Simulation summary

At the DFT-r2SCAN level, GeTeO$_5$ (P2$_1$/c) shows a bulk modulus of 143 GPa. According to DFT-r2SCAN, ordered GaTe$_{0.5}$Se$_{0.5}$ (R3m) has a formation energy of -0.54 eV per atom. At the DFT-r2SCAN level, CrPO$_4$ (C2/m) shows a volume of 10.4 Å³ per atom. Experiment gives CrPO4 (Imma) a volume of 11.74 Å³/atom (diffraction). At the DFT-r2SCAN level, Nb4CoAl7 (P-3m1) shows a bulk modulus of 160 GPa. According to DFT-r2SCAN, the (110) surface of Mg3Ni2 (P21/m) (no spin) has a surface energy of 1.06 J/m². At the DFT-r2SCAN level, FeAl6 (Cmcm) shows a mean energy of a set of vacancies of 0.54 eV. According to DFT-r2SCAN, LiBaThZnSi$_2$ (P3m1) has a bulk modulus of 58 GPa. According to DFT-r2SCAN, MgHfIr$_2$ (Fm-3m) has a shear modulus of 108 GPa and a Young's modulus of 276 GPa. At the DFT-r2SCAN level, Hf2Sb2N (P-3m1) shows a bulk modulus of 44 GPa. According to the study of adsorption in HSE06+D4 (starting from r2SCAN's structures), a (001)-oriented Sc$_2$Hf$_5$NbN$_8$ surface (I4/mmm) has an adsorption energy of CO by HSE06+D4 of -1.62 eV. At the DFT-r2SCAN level, GePBr (Pnma) shows a shear modulus of 13 GPa and a Young's modulus of 31 GPa. At the DFT-r2SCAN level, TiGeSb (P4/nmm) shows a bulk modulus of 107 GPa. According to r2SCAN+rVV10, Ca3YF9 (Pm-3m) has a volume of 12.7 Å³ per atom. At the DFT-r2SCAN level, a (100)-oriented CrSnF$_7$ surface (P2$_1$/c) shows an adsorption energy of CO by the try's functional of -0.14 eV and a length of the adsorbed CO's bond of 1.125 Å. At the r2SCAN+rVV10 level, Sm4(HO2)(SeO4)4(OH)3·4H2O (P1) shows a density of 4.41 g/cm³ and an energy above competing phases of 22 meV/atom. At the r2SCAN+U level, LiY7Cu15TaO32 (P1) shows a formation energy of -1.96 eV per atom. According to DFT-HSE06, zinc-blende BeSe (F-43m) has a calculated band gap of 3.47 eV. When BeSe (F-43m) is measured, the band gap is 4.2 eV. According to DFT-r2SCAN, Ba2IrPd (P-3m1) has a calculated band gap of 0.00 eV. At the DFT-r2SCAN level, a (001)-oriented BaScGe surface (P4/nmm) shows a surface energy of 0.34 J/m². At the DFT-HSE06 level, CsGaGe4Se10 (I-4) shows a calculated least direct gap of 2.94 eV and a calculated band gap with spin-orbit coupling of 2.84 eV. At the DFT-r2SCAN level, a (11-23)-oriented Zr$_2$VAl$_3$ surface (R-3m) shows a work function of 4.05 eV. According to DFT-r2SCAN, Y$_7$InN$_7$ (P4/mmm) has a density of 5.98 g/cm³, an energy above competing phases of 67 meV/atom, a cohesive energy of 6.08 eV/atom and a states at Fermi level of 0.06 per eV per atom. According to DFT-r2SCAN, Sc$_4$Ag$_3$Zn$_3$ (P4/mmm) has a density of 6.30 g/cm³, an energy above competing phases of 48 meV/atom, a cohesive energy of 3.22 eV/atom and a states at Fermi level of 0.69 per eV per atom. At the DFT-PBEsol level, La$_2$AlIrO$_6$ (P2$_1$/c) shows a bulk modulus of 194 GPa.